Computed values

Compound, Symmetry, Case, Functional, Remark, Result, lab value
CaH2S2, "P-3m1, no. 164", same cell size and shape as SrH2S2, rVV10, -, Voigt–Reuss–Hill shear modulus 7.49 GPa; polycrystalline Young's modulus (Hill) 17.99 GPa; elastic stiffness c11 31.06 GPa; elastic stiffness c12 12.01 GPa; elastic stiffness c13 1.98 GPa, -
ZrTaNb6, "Amm2, no. 38", -, HISS, -, computed band gap 0.0 eV, -
Sc6CuTeSe, P-62c, -, HISS+SOC, doubtful: it includes the strain energy of another functional's geometry, relative energy E_rel (reference: P-6 ordering) 4.516 meV per atom, -
Pt2NiSi2, "P3m1, no. 156", -, GAM, -, formation enthalpy -0.2 eV atom⁻¹, -
Ta7Cu6, "R-3m, no. 166", +1% (0001) biaxial strain, PET-MAD-S 1.6 (machine-learned potential), -, average volume per atom 15 Å3/atom, -
Co3NiAl4, P3m1, -, HSE06, -, computed band gap 0.0 eV, -
Sc5SiTe4, "I4/m, no. 87", "ε_biax = +4.5% in the (001) plane, all other strains zero", LDA, -, density of states within about 0.2 eV of the Fermi energy 0.674 states/eV per atom, -
W3BC3, Imm2, -, PET-OMat-S (machine-learned potential), -, average volume per atom 10 Å3/atom, -
ordered Sn0.2Ge0.4Si0.4, "Imm2, no. 44", uniaxial strain ε = +4.5% along [100], r2SCAN, -, density of states within about 0.2 eV of the Fermi energy 0.034 states/eV per atom; strain energy 17.47 meV per atom; longitudinal stress in uniaxial tension (+) or compression (−) 5.077 GPa, -
ordered Sn0.5Ge0.125Si0.375, "Cm, no. 8", +1.6% (001) biaxial strain, LAK, -, density of states within about 0.2 eV of the Fermi energy 0.018 states/eV per atom, -
K2TaBr6, "Fm-3m, no. 225", -, LDA, -, density of states within about 0.2 eV of the Fermi energy 0.917 states/eV per atom, -
C8H16N2O8S2, "P-1, no. 2", uniaxial strain ε = -0.5% along [001], PET-MAD-S 1.6+D3(BJ) (machine-learned potential), -, average volume per atom 9 Å3/atom, "unstrained C8H16N2O8S2 (P-1): volume = 9.32 Å³/atom (295 K, diffraction)"
Mo5W4Al, "P4/mmm, no. 123", -, r2SCAN, -, average volume per atom 16 Å3/atom, -
Tl2NiH4, I4/mmm, -, r2SCAN, -, ρ_calc 7.816 g/cm3; average nearest-neighbor distance 1.856 Å; lattice parameter a 4.940 Å; c-axis lattice parameter 8.211 Å; ⟨d⟩ from the Tl site to its 8 NNs 2.705 Å, -
Ca3Cd2As4, "C2/m, no. 12", -, r2SCAN, -, K0 50 GPa, -
ordered HfS1.5Se0.5, "Pm, no. 6", -, HSE06+D3(BJ), -, computed band gap 1.6 eV, -